According to DFT-HSE06, MgZnSi2Sb3P (space group P1) (+1.6% uniaxial strain along [001], other dimensions held) (remark: without LO-TO splitting) has a maximum zone-center phonon frequency (no LO-TO splitting) of 428 cm-1. According to DFT-PBEsol, Pb3Hg2Se3Te2 (space group Cm) (on the lattice of Cd3Hg2Se3Te2) (remark: without LO-TO splitting) has a maximum zone-center phonon frequency (no LO-TO splitting) of 182 cm-1. According to MACE-MPA-0 (machine-learned potential), tetragonal CoLi2Sr2O2S2 (space group I4/mmm) (remark: doubtful: it relaxed to a cell whose proportions differ from the given one's by over 8%; without LO-TO splitting) has a maximum zone-center phonon frequency (no LO-TO splitting) of 489 cm-1. According to PET-OMAD-S (machine-learned potential), hexagonal Al3Pt2Sc (space group P6/mmm) (remark: without LO-TO splitting) has a maximum zone-center phonon frequency (no LO-TO splitting) of 518 cm-1. At the DFT-r2SCAN level, orthorhombic TaCu3S2Te2 (space group Cmm2) (-3% strain applied along the [010] axis) (remark: without LO-TO splitting) shows a maximum zone-center phonon frequency (no LO-TO splitting) of 408 cm-1. At the r2SCAN+rVV10 level, trigonal RuSeF (space group P3m1) (remark: without LO-TO splitting) shows a maximum zone-center phonon frequency (no LO-TO splitting) of 366 cm-1. Experimentally, unstrained Si (Fd-3m) has a highest zone-centre phonon of 520 cm⁻¹ (Raman scattering). According to DFT-PBEsol, open-framework silicon (Si24) (+3.38% [010]/[001] shear strain) (remark: without LO-TO splitting) has a maximum zone-center phonon frequency (no LO-TO splitting) of 527 cm-1. At the DFT-PBEsol level, Zn6TiO8 (space group Fm-3m) (remark: without LO-TO splitting) shows a maximum zone-center phonon frequency (no LO-TO splitting) of 608 cm-1. At the DFT-r2SCAN level, V3C4 (space group Immm) (remark: without LO-TO splitting) shows a maximum zone-center phonon frequency (no LO-TO splitting) of 1018 cm-1. At the DFT-PBEsol level, trigonal Sn2MgTe3 (space group P-3m1) (remark: without LO-TO splitting) shows a maximum zone-center phonon frequency (no LO-TO splitting) of 197 cm-1. At the DFT-HSE06 level, orthorhombic Al2RhRu2Ti (space group Cmmm) (+2.4% strain applied along the [010] axis) (remark: without LO-TO splitting) shows a maximum zone-center phonon frequency (no LO-TO splitting) of 342 cm-1. Experimentally, MgSO4 (Pnma) has a highest zone-centre phonon of 1256 cm⁻¹ (powder, Raman spectroscopy). According to DFT-PBEsol, tetragonal MgSO4 (magnesium sulfate) (space group I4_1/amd) (remark: without LO-TO splitting) has a maximum zone-center phonon frequency (no LO-TO splitting) of 1130 cm-1. At the N12 level, Na2CdSiSe4 (space group I-42m) (remark: without LO-TO splitting) shows a maximum zone-center phonon frequency (no LO-TO splitting) of 406 cm-1. According to PET-OMAD-S+D3(BJ) (machine-learned potential), tetragonal Ga2AgLiTe4 (space group I-42m) (remark: without LO-TO splitting) has a maximum zone-center phonon frequency (no LO-TO splitting) of 397 cm-1. According to BEEF-vdW, tetragonal Pd2NbCd (space group P4/mmm) (remark: without LO-TO splitting) has a maximum zone-center phonon frequency (no LO-TO splitting) of 208 cm-1. In experiments on KTaO3 (Pm-3m), the highest zone-centre phonon is 546 cm⁻¹ (single crystal, 300 K, hyper-Raman scattering). At the DFT (LDA) level, cubic potassium tantalate (initial space group P4mm) (remark: without LO-TO splitting) shows a maximum zone-center phonon frequency (no LO-TO splitting) of 564 cm-1. According to MACE-MPA-0 (machine-learned potential), rhombohedral SnCu2Sb (space group R3m) (remark: without LO-TO splitting) has a maximum zone-center phonon frequency (no LO-TO splitting) of 143 cm-1. At the DFT-r2SCAN level, monoclinic Al2In4NSbAs4 (space group Pm) (+1.5% strain applied along the [100] axis) (remark: without LO-TO splitting) shows a maximum zone-center phonon frequency (no LO-TO splitting) of 489 cm-1. At the DFT-PBEsol level, hexagonal In4ScLa (space group P6/mmm) (remark: without LO-TO splitting) shows a maximum zone-center phonon frequency (no LO-TO splitting) of 175 cm-1. At the DFT (LDA) level, Ga2TeS (space group P63mc) (remark: without LO-TO splitting) shows a maximum zone-center phonon frequency (no LO-TO splitting) of 319 cm-1. At the MACE-MPA-0 (machine-learned potential) level, orthorhombic Hf3GeC (space group Cmcm) (same cell size and shape as Hf3SiC) (remark: without LO-TO splitting) shows a maximum zone-center phonon frequency (no LO-TO splitting) of 519 cm-1. According to r2SCAN+D3(BJ), trigonal ZrP2O6F2 (space group P-3m1) ((0001) biaxial strain, ε = +2%) (remark: without LO-TO splitting) has a maximum zone-center phonon frequency (no LO-TO splitting) of 1129 cm-1. According to HISS, hexagonal Al3Zr2Hf2 (space group P6/mmm) (remark: without LO-TO splitting) has a maximum zone-center phonon frequency (no LO-TO splitting) of 412 cm-1. According to DFT-PBEsol, rhombohedral Ga2PtBa (space group R-3m) (remark: without LO-TO splitting) has a maximum zone-center phonon frequency (no LO-TO splitting) of 187 cm-1.